Computed values

sulvanite copper niobium sulfide in P-43m, No. 215 by BEEF-vdW -> calculated VBM–CBM gap 1.69 eV
InAlP₂ in I-42d, No. 122 by SCAN -> calculated VBM–CBM gap 1.98 eV; vs experiment: Al0.5In0.5P (alloy, F-43m): smallest direct gap 2.61 eV (film, 6e+17 carriers per cm³, p-type cladding layer in laser structure, photoreflectance)
BiVO₂(SeO₃)₂ in P2₁/c, No. 14, structure relaxed at the r²SCAN level by PBE0 -> calculated VBM–CBM gap 4.20 eV
lead hexaferrite (PbFe₁₂O₁₉) in P6₃/mmc, No. 194, structure from r2SCAN with a Hubbard U correction by hybrid DFT (HSE06) -> calculated VBM–CBM gap 2.79 eV; vs experiment: band gap 2.3 eV
Sr2CaWO6 in P21/c by SCAN -> calculated VBM–CBM gap 3.58 eV; vs experiment: band gap 3.51 eV (double perovskite, powder, optical gap quoted from earlier work)
Ba3Gd2P4S16 in Pbcn by DFT-PBE -> calculated VBM–CBM gap 1.50 eV
Tl₄Nb₂S₁₁ in P-1, No. 2 by DFT (LDA) -> calculated VBM–CBM gap 0.93 eV
marcasite FeTe2 in Pnnm by B3LYP -> calculated VBM–CBM gap 1.81 eV; vs experiment: band gap 0.35 eV (electrical transport)
praseodymium scandate (PrScO₃) in Pnma, No. 62 by HSE06+D3 (remark: 4f levels left out) -> calculated VBM–CBM gap 6.17 eV; vs experiment: band gap 4.74 eV
orthorhombic zinc silicon nitride, structure relaxed at the r²SCAN level by r2SCANh -> calculated VBM–CBM gap 4.68 eV
tellurium tetraiodide (TeI₄) in I4₁/amd, No. 141 by DFT (r2SCAN) -> calculated VBM–CBM gap 1.95 eV
tetragonal TlInTe2 in I4/mcm by BLYP -> calculated VBM–CBM gap 0.95 eV; vs experiment: band gap 0.86 eV (indirect)
Sr2SnSe5 in P21212 by vdW-DF3-opt2 -> calculated VBM–CBM gap 0.78 eV
rhodium silicide (RhSi) in P2₁/c, No. 14 by PBE0 -> calculated VBM–CBM gap 0.29 eV
BaHgSe2 in Pmc21 by rev-vdW-DF2 -> calculated VBM–CBM gap 0.83 eV; vs experiment: band gap 1.56 eV (optical diffuse reflectance spectroscopy)
Ba₂B₆O₉(OH)₄ in P2₁, No. 4, structure relaxed at the r²SCAN level by hybrid DFT (HSE06) -> calculated VBM–CBM gap 7.23 eV